{"formula": "half-Heusler ZrNiSn", "sg": "F-43m", "xc": "PBEsol", "ω_max(Γ) of the simulation cell [cm-1]": 233.1, "VRH Poisson's ratio": 0.253, "polycrystalline P-wave velocity [km/s]": 5.498, "shear sound speed (polycrystalline) [km/s]": 3.162, "Debye temperature from elastic wave velocities [K]": 394.3, "experimental value": "Poisson's ratio = 0.249 (half-Heusler, polycrystal, RUS), Debye temperature = 398 K (from elastic constants, speeds of sound)"}
{"formula": "Al₂GaPSb₂", "sg": "#8", "xc": "PBEsol", "computed band gap [eV]": 0.68}
{"formula": "GaBAs₂", "sg": "#115", "case": "biaxially strained by -2% in the (001) plane", "xc": "PBE", "computed minimum direct band gap [eV]": 0.707}
{"formula": "α-AlLiO₂", "sg": "#166", "case": "uniaxial strain ε = -3% along [0001]", "xc": "PBEsol", "mean strain normal to the load axis [%]": 0.231}
{"formula": "LiF", "sg": "Fm-3m", "case": "+1% biaxial strain in the (111) plane", "xc": "revPBE", "average electron effective mass [m₀]": 0.88}
{"formula": "Li2CaSiO4", "sg": "I-42m", "xc": "HSE06@PBE", "computed minimum direct band gap [eV]": 7.724}
{"formula": "Al₂GaP₂As", "sg": "#8", "xc": "PBEsol", "hole conductivity effective mass (directional harmonic mean) [m₀]": 0.291, "shear modulus (VRH average) [GPa]": 45.46, "modulus of elasticity (Hill average) [GPa]": 114.9, "VRH Poisson's ratio": 0.264, "empirical-model Hv [GPa]": 6.864}
{"formula": "hexagonal InN", "case": "biaxially strained by +1.5% in the (0001) plane", "xc": "PBE", "volume per atom [A^3/atom]": 16.3, "experimental value": "unstrained InN (P63mc): volume = 15.39 Å³/atom (diffraction)"}
{"formula": "alpha-GeTe", "xc": "PBEsol0", "computed band gap [eV]": 1.33, "experimental value": "band gap = 0.6 eV (distorted rock salt)"}
{"formula": "δ-SnAu", "sg": "#194", "xc": "MACE-MPA-0 (machine-learned potential)", "volume per atom [A^3/atom]": 23.8, "experimental value": "volume = 22.35 Å³/atom (diffraction)"}
{"formula": "delafossite AlCuO₂", "sg": "#166", "xc": "PBEsol", "average electron effective mass [m₀]": 0.68}
{"formula": "MgCaSi₂O₆", "sg": "#148", "xc": "PBEsol", "mass per unit volume [g/cc]": 3.211, "average nearest-neighbor distance [angstrom]": 1.856, "cell parameter a [angstrom]": 4.811, "lattice constant c [angstrom]": 16.76, "Si-site bond length averaged over the 3 nearest neighbours [angstrom]": 1.772, "experimental value": "MgCaSi2O6 (diopside, C2/c): density = 3.277 g/cm³ (298 K, X-ray diffraction)"}
{"formula": "Cs2SnBr2Cl4", "sg": "I4/mmm", "xc": "PBEsol", "bulk modulus B0 [GPa]": 11}
{"formula": "Al₄ZnMgO₈", "sg": "#216", "xc": "rigid-ion Morse (force field)", "bulk modulus B0 [GPa]": 219}
{"formula": "B1 CsH", "xc": "revTPSS", "shear modulus (VRH average) [GPa]": 7.07, "modulus of elasticity (Hill average) [GPa]": 18.21, "elastic stiffness coefficient c11 [GPa]": 27.99, "elastic stiffness coefficient c12 [GPa]": 7.53, "elastic stiffness coefficient c44 [GPa]": 5.50}
{"formula": "Li₂CAs₂", "sg": "#139", "xc": "LDA", "formation energy per atom [eV atom⁻¹]": 0.29}